Q: What does DFT-PBE give for MoO6W [No. 99] (at 3 GPa)?
A: The volume is 14 Å³/atom.

Task: estimate the rev-vdW-DF2 result for Ge3O8Pb5 [No. 8] (at 1 GPa).
Answer: mean electron mass 0.44 m_e

Task: estimate the GFN1-xTB (tight binding) result for CdZnGa4O8 [C2/m] (+0.5% biaxial strain in the (001) plane).
Answer: volume 12 Å³/atom

Q: What does PET-OMat-S (machine-learned potential) give for Ba2S6SbTa [No. 148]?
A: The lowest optical phonon at the zone centre (negative if imaginary) is -103.4 cm⁻¹.

Task: estimate the LAK result for K2NiF4-type O4Sr2Ti (-1% biaxial strain in the (110) plane) (remark: doubtful).
Answer: mean electron mass 0.70 m_e

Q: What does DFT-PBE give for Ge7Si3 [No. 160] (+3% uniaxial strain along [0001])?
A: The volume is 23 Å³/atom.

Q: What does PET-OMat-S (machine-learned potential) give for Al2Co4NbTi [No. 115] (+0.5% biaxial strain in the (001) plane)?
A: The energy relative to the unstrained cell is 0.591 meV/atom and the mean in-plane stress, positive in tension is 1.465 GPa.

Task: estimate the rigid-ion Morse (force field) result for Sr2TiSnO6 [I4/m] (at 2 GPa).
Answer: volume 13 Å³/atom

Task: estimate the BLYP result for AlGaP2 [No. 156] (+1.6% uniaxial strain along [0001]).
Answer: volume 22 Å³/atom

Q: What does HSEsol give for Cd2SeTe [No. 160] (-3% biaxial strain in the (0001) plane)?
A: The computed smallest direct gap is 0.843 eV.

Task: estimate the DFT-PBEsol result for Ga2NP [No. 156] (at 5 GPa).
Answer: lattice constant a 3.450 Å, lattice constant c 5.777 Å, density 5.144 g/cm³ and mean distance to the nearest neighbour 2.040 Å

Task: estimate the DFT-PBEsol result for SrLiSn [P63/mmc] (+1.5% biaxial strain in the (0001) plane) (remark: doubtful).
Answer: density of states within about 0.4 eV of the Fermi level 0.210 states/eV per atom

Q: What does rev-vdW-DF2 give for galena (PbS) [No. 225]?
A: The volume is 27 Å³/atom.
Measurements on PbS (Fm-3m) find a volume of 25.98 Å³/atom (200 K, diffraction).

Q: What does DFT (LDA) give for AlGeO6Si [No. 3] (+1.6% biaxial strain in the (001) plane, other dimensions held)?
A: The density of states within about 0.2 eV of the Fermi level is 0.750 states/eV per atom and the mean in-plane stress, positive in tension is 3.346 GPa.

Task: estimate the DFT-r2SCAN result for Ni3In3Sn2 [Pm].
Answer: density of states within about 0.2 eV of the Fermi level 0.410 states/eV per atom

Task: estimate the PBEsol+D3(BJ) result for AlGa5N2P4 [No. 8].
Answer: computed smallest direct gap 0.310 eV

Task: estimate the DFT-PBEsol result for Ba2FeNbO6 [P4/mmm] (-2% biaxial strain in the (110) plane) (remark: not the ground state).
Answer: strain normal to the (110) plane 1.248 %

Task: estimate the LDA+U result for PbSe3V [No. 221] (remark: not the ground state; doubtful).
Answer: largest spin moment on one atom 1.900 μB

Q: What does PET-OMat-S (machine-learned potential) give for α-cristobalite O2Si (+1% biaxial strain in the (100) plane)?
A: The volume is 16 Å³/atom.
As measured, unstrained O2Si (P41212) has a volume of 14.35 Å³/atom (diffraction).

Q: What does MACE-MPA-0+D3(BJ) (machine-learned potential) give for CsPbClBr2 [P4/mmm] (remark: without LO-TO splitting)?
A: The top optical phonon is 130 cm-1.

Q: What does rev-vdW-DF2 give for SeTeW [No. 187]?
A: The volume is 23 Å³/atom.

Q: What does GW (G0W0 from PBE) give for CdZnSSe [P3m1]?
A: The computed smallest direct gap is 1.534 eV.
Measurements on Cd0.5Zn0.5S0.5Se0.5 (wurtzite, P63mc) find a band gap of 2.43 eV (film, 300 K, optical transmission).

Task: estimate the MACE-MPA-0+D3(BJ) (machine-learned potential) result for S5Se3W4 [No. 6] (Pm order with 40% unlike pairs).
Answer: volume 19 Å³/atom

Q: What does DFT-r2SCAN give for La2LuAlO6 [C2/m] (-2.4% uniaxial strain along [010])?
A: The volume is 13 Å³/atom.